{"formula": "TiTaRuCo5", "sg": "Pmm2", "case": "+1% biaxial strain in the (100) plane", "xc": "r2SCAN meta-GGA", "volume per atom [Å3/atom]": 12.0}
{"formula": "RuSi2", "sg": "Fm-3m, cubic", "xc": "vdW-DF-cx", "lowest ω_opt(Γ) (< 0 if imaginary) [cm^-1]": 252.9}
{"formula": "Fe2BiScO6", "sg": "R3, rhombohedral", "case": "P = 3 GPa", "xc": "DFT (PBE)", "remark": "doubtful", "computed energy band gap [eV]": 1.01}
{"formula": "PdCo2RuSi8", "sg": "Pmmm, orthorhombic", "xc": "DFT (PBEsol)", "volume per atom [Å3/atom]": 13.8}
{"formula": "CuNi", "sg": "Cmmm, orthorhombic", "case": "P = 3 GPa", "xc": "DFT (PBE)", "longest Ni–X distance (X = first-shell neighbor) [Å]": 2.930, "volume change [%]": -1.685}
{"formula": "ZnSiSb2", "sg": "P4/mmm, tetragonal", "xc": "DFT (PBEsol)", "volume per atom [Å3/atom]": 20.7}
{"formula": "W3CsO9", "sg": "P6/mmm, hexagonal", "xc": "SevenNet-l3i5 (machine-learned potential)", "volume per atom [Å3/atom]": 14.7}
{"formula": "Zn5CdS5Se", "sg": "P3m1, trigonal", "case": "+1.6% equibiaxial strain in (10-10)", "xc": "DFT (PBE)", "strain energy E_s [meV atom⁻¹]": 3.683, "avg. in-plane stress (+ = tension) [GPa]": 1.789}
{"formula": "AlRuBi2O6", "sg": "Fm-3m, cubic", "case": "P = 2 GPa", "xc": "DFT (PBE)", "remark": "doubtful", "magnetic moment per atom [μB per atom]": 0.06}
{"formula": "In2ScYN4", "sg": "Pmm2, orthorhombic", "xc": "optB88-vdW", "directional harmonic mean hole mass ⟨1/m_h*⟩⁻¹ [m_e]": 0.696}
{"formula": "semi-Heusler CuMnSb", "xc": "DFT (PBEsol)", "remark": "not the ground state", "DOS within ~0.2 eV of E_F [states/eV per atom]": 0.491, "average Fermi velocity [10⁵ m/s]": 5.618, "spin polarization near the Fermi level [%]": -32.69, "largest atomic spin magnetic moment [μ_B]": 3.795, "measured": "ordered moment = 3.9 μB (for Mn, at a low temperature, by neutron diffraction, on a powder and a single crystal)"}
{"formula": "Hf2InCsSe6", "sg": "Amm2, orthorhombic", "case": "P = 4 GPa", "xc": "DFT (PBEsol)", "DOS within ~0.2 eV of E_F [states/eV per atom]": 0.237}
{"formula": "ordered Hf0.25Ti0.75O2", "sg": "C222, orthorhombic", "case": "+3% equibiaxial strain in (100)", "xc": "CHGNet 0.3.0 (machine-learned potential)", "volume per atom [Å3/atom]": 12.6}
{"formula": "ZrGe", "sg": "Fm-3m", "xc": "DFT-LDA", "DOS within ~0.2 eV of E_F [states/eV per atom]": 0.246, "average Fermi velocity [10⁵ m/s]": 4.758, "G_Hill [GPa]": 53.69, "aggregate Young's modulus Y (VRH) [GPa]": 141.1, "elastic constant C11 [GPa]": 306.4, "elastic constant C12 [GPa]": 36.56}
{"formula": "PtSnHf2S8", "sg": "P2/m, monoclinic", "case": "-0.8% [100] uniaxial strain", "xc": "PBE+D3(BJ)", "directional harmonic mean hole mass ⟨1/m_h*⟩⁻¹ [m_e]": 0.652, "strain energy E_s [meV atom⁻¹]": 0.621, "uniaxial normal stress (compression negative) [GPa]": -1.127}
{"formula": "tetragonal WMgSr2O6", "xc": "DFT (PBE)", "unit-cell edge length a [Å]": 5.627, "unit cell dimension c [Å]": 8.052, "calculated density [g/cc]": 6.245, "average nearest-neighbor distance ⟨d_NN⟩ [Å]": 2.092, "minimum distance from W to its nearest neighbors [Å]": 1.939, "longest W–X distance (X = first-shell neighbor) [Å]": 1.942, "measured": "a = 5.588, c = 7.945 Å (295 K, powder diffraction)"}